Calculated properties

AlRbTe2 in I4/mcm | r²SCAN+rVV10 | computed minimum direct band gap 2.33 eV
calcium gallogermanate in C2 | DFT-HSE06 | computed minimum direct band gap 5.03 eV | computed Eg (with SOC) 5.03 eV
CaBi6O4(PO4)4 in P-1 | DFT-HSE06 | computed minimum direct band gap 4.96 eV | computed Eg (with SOC) 4.40 eV | ρ 6.80 g/cc | decomposition energy (negative if stable) -20 meV atom⁻¹
ZnAg2SiSe4 in Pmn2_1 | DFT-HSE06 | computed minimum direct band gap 1.58 eV | computed Eg (with SOC) 1.54 eV | ρ 5.31 g/cc | decomposition energy (negative if stable) 10 meV atom⁻¹
ZrMo2O8 in C2/c | DFT-HSE06 | computed minimum direct band gap 4.53 eV | ρ 4.74 g/cc | decomposition energy (negative if stable) 38 meV atom⁻¹ [measured: density 4.771 g/cm³ (monoclinic, powder, X-ray density, X-ray diffraction)]
Rb2CuTaTe4 in Fddd | DFT-HSE06 | computed minimum direct band gap 2.11 eV | computed Eg (with SOC) 1.98 eV
calcium carbonate in P-1 | DFT-HSE06 | computed minimum direct band gap 7.08 eV | ρ 2.71 g/cc | decomposition energy (negative if stable) 13 meV atom⁻¹ [measured: CaCO3 (calcite (Iceland spar), R-3c): density 2.7 g/cm³ (290 K)]
HgCu2SiTe3Se in Cm | DFT-HSE06 | computed minimum direct band gap 0.81 eV
In2CuS3I in P1 | DFT-HSE06 | computed minimum direct band gap 1.91 eV | computed Eg (with SOC) 1.90 eV | ρ 4.49 g/cc | decomposition energy (negative if stable) 71 meV atom⁻¹
ZnCdTeSe in R3m | DFT-HSE06 | computed minimum direct band gap 1.65 eV | computed Eg (with SOC) 1.38 eV
ZrNCl in R-3m | DFT-HSE06 | computed minimum direct band gap 3.18 eV | computed Eg (with SOC) 2.73 eV [measured: smallest direct gap 3.4 eV (at an unstated temperature, by optical absorption), band gap 2.5 eV]
zinc arsenide in P4_2/nmc | DFT-HSE06 | computed minimum direct band gap 0.61 eV | computed Eg (with SOC) 0.52 eV [measured: Zn3As2 (I41/acd): band gap 1.0 eV; Zn3As2 (α): band gap 0.93 eV (298 K)]
Ag3PTe4 in Pmn2_1 | DFT-HSE06 | computed minimum direct band gap 0.64 eV | computed Eg (with SOC) 0.49 eV
GaGe2Sb in I-42d | DFT-HSE06 | computed minimum direct band gap 0.41 eV
Ga2Te5 in C2/m | DFT-HSE06 | computed minimum direct band gap 1.22 eV | computed Eg (with SOC) 0.79 eV [measured: Ga2Te5 (I4/m): smallest direct gap 1.36 eV (film, optical absorption corrected for scattering)]
GaRb3Se3 in C2/m | DFT-HSE06 | computed minimum direct band gap 3.14 eV
Nb3BiO9 in P2_1/m | DFT-HSE06 | computed minimum direct band gap 3.42 eV | ρ 6.28 g/cc | decomposition energy (negative if stable) 24 meV atom⁻¹
YRbS4 in P4/nbm | DFT-HSE06 | computed minimum direct band gap 2.41 eV | computed Eg (with SOC) 2.01 eV
Mg2Ge2As3P in C2 | DFT-r2SCAN | computed minimum direct band gap 1.46 eV
lanthanum rhodate in Pnma | DFT-r2SCAN | computed minimum direct band gap 0.84 eV [measured: band gap 1.35 eV]
silver chromium diselenide in R3m | DFT-HSE06 | computed minimum direct band gap 1.92 eV [measured: AgCrSe2 (R3m): smallest direct gap 0.84 eV (film, 100 nm, optical absorption edge)]
Ag2Zn2TeO6 in C2/m | DFT-HSE06 | computed minimum direct band gap 2.27 eV
Zn2FeInTi2(PO4)6 in R3 | r²SCAN+U | computed minimum direct band gap 3.01 eV | computed Eg (with SOC) 3.01 eV
CuLaBaTe3 in Pnma | DFT-HSE06 | computed minimum direct band gap 1.37 eV | computed Eg (with SOC) 1.12 eV
PbCs2O2 in P-1 | DFT-HSE06 | computed minimum direct band gap 2.70 eV
cadmium polonide in F-43m | HSEsol | computed minimum direct band gap 0.11 eV | computed Eg (with SOC) 0.00 eV | ρ 7.21 g/cc | decomposition energy (negative if stable) -214 meV atom⁻¹ [measured: density 7.2 g/cm³ (sphalerite)]
ZnGe2O5 in Cmcm | DFT-HSE06 | computed minimum direct band gap 3.82 eV | computed Eg (with SOC) 3.47 eV | ρ 5.67 g/cc | decomposition energy (negative if stable) 105 meV atom⁻¹
SrZrP2O8 in P-1 | DFT-HSE06 | computed minimum direct band gap 6.20 eV
Sr2CeO4 in Pbam | DFT-HSE06 | computed minimum direct band gap 4.27 eV
PdGdRbO3 in C2/m | DFT-HSE06 | computed minimum direct band gap 2.63 eV | computed Eg (with SOC) 2.33 eV
zinc-blende InP in F-43m | DFT-HSE06 | computed minimum direct band gap 1.35 eV | computed Eg (with SOC) 1.32 eV [measured: band gap 1.3 eV (300 K), band gap 1.35 eV (cubic (-43m))]
LiZnP in F-43m | DFT-HSE06 | computed minimum direct band gap 2.51 eV | ρ 3.65 g/cc | decomposition energy (negative if stable) -129 meV atom⁻¹